When a neutral missing potassium atom (v$_\text{K}$) (14-fold site) in K$_4$OBr$_2$ (I4/mmm, no. 139) (35-atom cell, chemical potentials of the pure elements) is calculated with SevenNet-0+D3(BJ) (machine-learned potential), the defect formation enthalpy ΔH$_f$ is 2.14 eV.
We ran TASK on a free-standing 2D crystal of GeSbTe (Pnna, no. 52) (layer count 2) and found that its ionization potential (IP) is 5.15 eV.
We ran WC on a (110) film of GaGe2Bi (about 8 Å thick) and found that its calculated VBM–CBM gap is 0.00 eV.
When iodine on the selenium site (I$_\text{Se}$) (next to 3 Cd and 1 Zn) in ordered Cd$_{0.75}$Zn$_{0.25}$Se$_{0.5}$Te$_{0.5}$ (Pm, no. 6) (1/8 substitution) is calculated with HSE, the calculated largest energy gap near the Fermi level is 1.270 eV and the calculated energy separation between the highest filled and lowest empty states is 0.000 eV.
When Cs$_3$MnI$_5$ (I4/mcm, no. 140) is calculated with r²SCAN, the lattice parameter a is 10.28 Å and the length of lattice vector c is 16.64 Å.
We ran PET-OMat-S (machine-learned potential) on Ba$_2$Cu$_4$Zn$_5$ (C2/m, no. 12) and found that its frequency of the lowest Γ-point optical mode (negative values denote imaginary frequencies) is 52.83 cm^-1.
We ran PET-OMat-S (machine-learned potential) on the (100) surface plane of VBiO$_3$ (Pnma, no. 62) (11.2 Å slab) and found that its specific surface energy is 0.85 J/m2.
When mercury on the aluminum site (Hg$_\text{Al}$) in tetracalcium trialuminate (Ca$_4$Al$_6$O$_{13}$) (I$\bar{4}$3m, no. 217) (1/12 substitution) is calculated with HSE, the calculated largest energy gap near the Fermi level is 3.686 eV, the calculated energy separation between the highest filled and lowest empty states is 0.598 eV, the total spin magnetic moment of the cell is 1 Bohr magnetons and the highest spin magnetic moment among all atomic sites is 0.175 Bohr magnetons.
When aluminum on the mercury site (Al$_\text{Hg}$) (site 2 of 2) in ordered Hg$_{0.75}$Zn$_{0.25}$Se (I$\bar{4}$2m, no. 121) (1/12 substitution) is calculated with BLYP+D3 (remark: doubtful: it includes the strain energy of another functional's geometry), the ΔE$_{sub}$ is -1.82 eV.
We ran HSE on a neutral mercury-on-zinc antisite defect (Hg$_\text{Zn}$) (site 1 of 5) in CdHgZn$_5$Te$_7$ (R3m, no. 160) (42-atom cell, chemical potentials of the pure elements) (remark: doubtful: it includes the strain energy of another functional's geometry) and found that its defect formation enthalpy ΔH$_f$ is 0.71 eV.
We ran GGA-PBEsol on the (110) surface plane of La$_2$CrGa$_6$ (Fm$\bar{3}$m, no. 225) (6.3 Å slab) (remark: not the ground state) and found that its specific surface energy is 1.36 J/m2.
When RbCo$_3$O$_6$ (C2/m, no. 12) is calculated with GGA-PBEsol, the frequency of the lowest Γ-point optical mode (negative values denote imaginary frequencies) is 52.33 cm^-1.
When Mg$_2$Ti$_3$In (Amm2, no. 38) is calculated with AM05 (remark: doubtful: it includes the strain energy of another functional's geometry), the formation energy from the elements is 0.10 eV atom⁻¹.
When a slab cut parallel to the (001) plane of ZrTiSn (film thickness ~8 Å, plane indexed on the ordered lattice) is calculated with DFT-LDA, the magnetic moment per atom is 0.00 μB/atom.
We ran r²SCAN+SOC on Ca5LaN4 (C2/m) and found that its V/N is 20.5 A^3/atom.
We ran HSE on NaAg3S2 (Fd-3m) and found that its calculated largest energy gap near the Fermi level is 1.959 eV and its calculated energy separation between the highest filled and lowest empty states is 1.959 eV.
When RuNi$_2$Pt$_2$Pd (I$\bar{4}$m2, no. 119) is calculated with GGA-PBEsol, the magnetic moment per atom is 0.08 μB/atom.
When cobalt on the magnesium site (Co$_\text{Mg}$) (6-fold site) in magnesium orthosilicate (Mg$_2$SiO$_4$) (Cmc2$_1$, no. 36) (5% Co-doped) is calculated with HSE, the calculated largest energy gap near the Fermi level is 4.733 eV, the calculated energy separation between the highest filled and lowest empty states is 4.733 eV, the total spin magnetic moment of the cell is 3 Bohr magnetons and the highest spin magnetic moment among all atomic sites is 2.638 Bohr magnetons. In the lab, undoped Mg2SiO4 (forsterite, Pnma) shows a band gap of 8.7 eV (300 K, normal-incidence specular reflectance).
When the (010) surface of Ta4CN (C2/m) (9.3 Å film) is calculated with GGA-PBEsol, the specific surface energy is 3.49 J/m2.
We ran r²SCAN on the (100) surface plane of Ti$_2$Te$_3$ (C2/m, no. 12) (18.0 Å slab) (remark: doubtful: the differences between the cells may be largely numerical noise or rounding) and found that its E$_{vac}$ − E$_F$ is 4.44 eV.
We ran HSE on the (10$\bar{1}$0) surface plane of Zn$_3$S$_2$Se (P31m, no. 157) (5.8 Å slab) and found that its mean nearest-neighbour distance is 2.312 Å, its slab thickness between the outermost nuclei is 4.280 Å and its smallest interatomic separation is 2.261 Å.
We ran r²SCAN on the (101) surface plane of LaAuO (P4/nmm, no. 129) (7.0 Å slab) and found that its specific surface energy is 0.69 J/m2.
We ran PET-MAD-S 1.6 (machine-learned potential) on the (001) surface of Sc2FeAl4Ge2 (I4/mmm) (9.4 Å film) and found that its specific surface energy is 1.00 J/m2.
When the (110) surface of Rb2KCoH6 (Fm-3m) (11.7 Å film) is calculated with HISS, the calculated VBM–CBM gap is 3.86 eV.
We ran rVV10 on arsenic on the sulfur site (As$_\text{S}$) (site 2 of 4) in SnBi$_4$S$_7$ (P$\bar{3}$m1, no. 164) (1/21 substitution) (remark: doubtful) and found that its ΔE$_{sub}$ is 1.42 eV.
We ran DFT-LDA on IrO2 (P42/mnm) (remark: doubtful: it includes the strain energy of another functional's geometry) and found that its formation energy from the elements is -1.20 eV atom⁻¹. As measured, it has a formation enthalpy of -249.4 kJ/mol (tetragonal, 298 K).
We ran GGA-PBEsol on the (10$\bar{1}$1) surface plane of Mo$_3$N$_2$ (R$\bar{3}$c, no. 167) (8.3 Å slab) and found that its DOS near E$_F$ (about ±0.2 eV) is 0.676 states/eV per atom.
When Sc$_4$InSeS$_2$ (P2/m, no. 10) is calculated with GGA-PBEsol, the DOS near E$_F$ (about ±0.4 eV) is 0.525 states/eV per atom.
When germanium on the aluminum site (Ge$_\text{Al}$) in ordered In$_{0.25}$Ga$_{0.25}$Al$_{0.5}$P (I$\bar{4}$2m, no. 121) (1/16 substitution) is calculated with r²SCAN, the ΔE$_{sub}$ is 2.47 eV.
When the (0001) surface plane of Fe$_2$Ni$_7$ (P$\bar{3}$1m, no. 162) (12.0 Å slab) is calculated with GGA-PBEsol, the E$_{vac}$ − E$_F$ is 5.09 eV.
When chlorine on the oxygen site (Cl$_\text{O}$) in cubic antiperovskite rubidium auride oxide (1/7 substitution) is calculated with r²SCAN+D3(BJ)-ATM, the calculated largest energy gap near the Fermi level is 0.580 eV and the calculated energy separation between the highest filled and lowest empty states is 0.000 eV.
When antiperovskite Sr3SnO (Pm-3m) is calculated with r²SCAN, the lattice parameter a is 5.147 Å. Experimentally, it has a = 5.137 Å (300 K, synchrotron powder XRD).